{"formula": "Ba2O6TiZr", "sg": "P4/mmm, No. 123", "case": "at a pressure of 10 GPa", "xc": "GGA-PBE", "lattice constant a [Å]": 4.074, "lattice constant c [Å]": 8.081, "density [g/cm³]": 6.312, "mean distance to the nearest neighbour [Å]": 2.160}
{"formula": "ordered La2S1.5Te1.5", "sg": "R3m, No. 160", "xc": "r2SCAN+rVV10", "theoretical smallest direct gap [eV]": 1.295}
{"formula": "RuFe", "sg": "Cm", "case": "+1% biaxial strain in the (001) plane", "xc": "r²SCAN", "remark": "doubtful", "theoretical band gap [eV]": 0.0}
{"formula": "willemite-II silicon nitride", "xc": "PET-OMat-S (machine-learned potential)", "energy of formation [eV/atom]": -1.1, "experiment": "Si3N4 (β, P63): formation enthalpy -827.8 kJ/mol, or -1.226 eV/atom"}
{"formula": "NiPS3 (nickel thiophosphate)", "sg": "C2/m, No. 12", "xc": "rev-vdW-DF2", "net moment [μB/atom]": 0.0}
{"formula": "AsGa6P2Sb3", "sg": "P3m1, No. 156", "xc": "GGA-PBEsol", "lowest optical phonon at the zone centre (negative if imaginary) [cm⁻¹]": 30.49}
{"formula": "Co3Ir2Si10", "sg": "R-3m, No. 166", "xc": "r²SCAN", "energy of formation [eV/atom]": -0.4}
{"formula": "PtCuAl", "sg": "P3m1", "xc": "r2SCAN+rVV10", "density of states within about 0.2 eV of the Fermi level [states/eV per atom]": 0.424, "mean Fermi velocity [10⁵ m/s]": 7.303}
{"formula": "C2TaTi", "sg": "R-3m, No. 166", "case": "biaxial ε_∥ = +1.5%, (0001) plane", "xc": "GGA-PBEsol", "volume [Å³/atom]": 11}
{"formula": "ordered Ta0.5Nb0.5N", "sg": "Imm2, No. 44", "xc": "PW91", "theoretical band gap [eV]": 0.0}
{"formula": "NaP2BiSe6", "sg": "P21", "xc": "GGA-PBE", "density [g/cm³]": 4.753, "mean distance to the nearest neighbour [Å]": 2.360, "lattice constant a [Å]": 7.044, "lattice constant b [Å]": 7.599, "lattice constant c [Å]": 10.03, "β of the conventional cell [°]": 92.58}
{"formula": "Al2CNZr4", "sg": "P-3m1, No. 164", "case": "biaxial ε_∥ = +1.2%, (0001) plane", "xc": "GGA-PBEsol", "lattice constant a [Å]": 3.304, "lattice constant c [Å]": 14.22, "density [g/cm³]": 5.495, "mean distance to the nearest neighbour [Å]": 2.452, "shortest distance from Zr to its first shell of neighbours [Å]": 2.264, "longest distance from Zr to its first shell of neighbours [Å]": 2.282}
{"formula": "H5Zr4", "sg": "P-42m, No. 111", "xc": "GGA-PBE", "density [g/cm³]": 5.787, "mean distance to the nearest neighbour [Å]": 2.053, "lattice constant a [Å]": 4.613, "lattice constant c [Å]": 4.988, "mean distance from the Zr site to its 5 nearest neighbours [Å]": 2.061}
{"formula": "BiGeS7Sb3", "sg": "P3m1, No. 156", "xc": "rev-vdW-DF2", "energy of formation [eV/atom]": -0.4}
{"formula": "Fe9GdGe2", "sg": "I41/amd, No. 141", "xc": "PBE+U", "net moment [μB/atom]": 1.0}
{"formula": "As2BGa", "sg": "P3m1, No. 156", "xc": "GGA-PBE", "volume [Å³/atom]": 19}
{"formula": "ordered Sn0.25Si0.75O2", "sg": "C2/m, No. 12", "xc": "r²SCAN", "theoretical band gap [eV]": 4.1}
{"formula": "MgO", "sg": "Fm-3m", "case": "-1.6% biaxial strain in the (111) plane", "xc": "GGA-PBE", "volume [Å³/atom]": 9, "experiment": "unstrained MgO (Fm-3m): volume 9.28 Å³/atom (77 K, diffraction)"}
{"formula": "NbNiGe2Si2", "sg": "C2", "case": "at 20 GPa", "xc": "GGA-PBEsol", "longest distance from Ge to its first shell of neighbours [Å]": 2.649, "change in volume [%]": -10.91}
{"formula": "AgCuAl4", "sg": "P4/mmm", "xc": "SevenNet-l3i5 (machine-learned potential)", "volume [Å³/atom]": 18}
{"formula": "GeSc2Se2Te2", "sg": "I-4m2, No. 119", "case": "biaxial ε_∥ = +1.5%, (001) plane", "xc": "PBE0", "remark": "doubtful: the step to a band edge, which was taken from another method's bands, may not hold here", "theoretical band gap [eV]": 1.5}
{"formula": "CuF4Mg", "sg": "Cmmm, No. 65", "xc": "GGA-PBE", "density [g/cm³]": 3.921, "mean distance to the nearest neighbour [Å]": 2.008, "lattice constant a [Å]": 6.573, "lattice constant b [Å]": 6.654, "lattice constant c [Å]": 3.173, "mean distance from the Cu site to its 6 nearest neighbours [Å]": 2.049}
{"formula": "GeSb3Te7Y", "sg": "P3m1, No. 156", "xc": "LDA", "mean electron mass [m_e]": 0.19}
{"formula": "L12 Fe3Ga", "sg": "Pm-3m", "xc": "SevenNet-l3i5 (machine-learned potential)", "volume [Å³/atom]": 12, "experiment": "volume 12.67 Å³/atom (diffraction)"}